DFT results

Formula, Space group, Case, measured, Method, Remark, Result
CaInI3, Cmcm, -, -, HSEsol, -, computed minimum direct energy gap 3.58 eV; mass density 4.65 g cm⁻³; formation energy with respect to competing phases 19 meV atom⁻¹
Ag₄HgGe₂S₇, Cc, -, -, HSE06 hybrid DFT, -, computed minimum direct energy gap 1.73 eV
Ba2Cu3VS6, C2/c, -, -, HSE06 hybrid DFT, -, computed minimum direct energy gap 1.65 eV; computed Eg^SOC 1.55 eV
AgCdAlTe₃, C222₁, -, -, HSE06 hybrid DFT, -, computed minimum direct energy gap 1.81 eV; computed Eg^SOC 1.58 eV
low-temperature tetragonal La₂CoO₄, -, -, -, HSE06 hybrid DFT, -, computed minimum direct energy gap 3.27 eV; mass density 6.85 g cm⁻³; formation energy with respect to competing phases 41 meV atom⁻¹
Ba₂YGaTe₅, Cmc2₁, -, "band gap 1.08 eV (powder, diffuse reflectance)", r2SCAN meta-GGA, -, computed minimum direct energy gap 0.78 eV
MgSO₄, Cmcm, without spin polarization, -, r2SCAN meta-GGA, -, computed minimum direct energy gap 6.66 eV
huntite-type NdGa₃(BO₃)₄, -, -, -, HSE06 hybrid DFT, 4f levels left out, computed minimum direct energy gap 6.80 eV
CuCoO2, P63/mmc, -, -, r2SCAN+U+rVV10, -, computed minimum direct energy gap 1.97 eV
CuCdAlTe₃, C222₁, -, -, HSE06 hybrid DFT, -, computed minimum direct energy gap 1.89 eV; computed Eg^SOC 1.66 eV; mass density 5.40 g cm⁻³; formation energy with respect to competing phases 14 meV atom⁻¹
2H-GaP, -, -, "GaP (F-43m): density 4.13 g/cm³ (theoretical density); GaP (P63mc): band gap 2.19 eV (nanostructure, film, 10 K, photoluminescence excitation); GaP (wurtzite, P63mc): band gap 2.13 eV (nanostructure, 4 K)", HSE06 hybrid DFT, -, computed minimum direct energy gap 2.12 eV; computed Eg^SOC 2.09 eV; mass density 4.09 g cm⁻³; formation energy with respect to competing phases 10 meV atom⁻¹
Tm₂MgS₄ thiospinel, -, -, -, HSE06 hybrid DFT, 4f levels left out, computed minimum direct energy gap 2.85 eV; computed Eg^SOC 2.80 eV
C8F8, I41/a, -, -, HSE06 hybrid DFT, -, computed minimum direct energy gap 5.59 eV
MoTeSe, P-3m1, -, -, r2SCAN+rVV10, -, computed minimum direct energy gap 1.30 eV
cubic double perovskite Pb₂MgWO₆, -, -, Pb2MgWO6 (C2221): density 9190 kg/m³, HSE06 hybrid DFT, -, computed minimum direct energy gap 3.84 eV; computed Eg^SOC 3.43 eV; mass density 9.44 g cm⁻³; formation energy with respect to competing phases 44 meV atom⁻¹
Ag₂Al₂Te₃S, C2, -, -, HSE06+D3, -, computed minimum direct energy gap 2.25 eV; computed Eg^SOC 2.13 eV; mass density 5.31 g cm⁻³; formation energy with respect to competing phases 46 meV atom⁻¹
KSmF₄, Pnma, -, -, HSE06 hybrid DFT, 4f levels left out, computed minimum direct energy gap 9.61 eV
CaMgTi₂O₆, R3, -, -, HSE06 hybrid DFT, -, computed minimum direct energy gap 5.28 eV
Sn4Se3S, Pmn21, -, "Sn4Se3S (alloy, Pnma): band gap 0.99 eV (77 K), band gap 0.94 eV (300 K)", HSE06 hybrid DFT, -, computed minimum direct energy gap 1.17 eV; computed Eg^SOC 0.97 eV; mass density 5.38 g cm⁻³; formation energy with respect to competing phases 45 meV atom⁻¹
rhombohedral K₂Sn₂O₃, -, -, -, HSE06 hybrid DFT, -, computed minimum direct energy gap 1.64 eV; computed Eg^SOC 1.54 eV
Mg₂CdS₃, Cmc2₁, -, -, HSE06 hybrid DFT, -, computed minimum direct energy gap 3.74 eV
PbTeO₃, P4₁, -, -, HSE06 hybrid DFT, -, computed minimum direct energy gap 4.04 eV
KAsO₃, P-1, -, -, HSE06 hybrid DFT, -, computed minimum direct energy gap 5.37 eV
Tl₃LaO₆, P2₁/m, -, -, HSE06 hybrid DFT, -, computed minimum direct energy gap 1.46 eV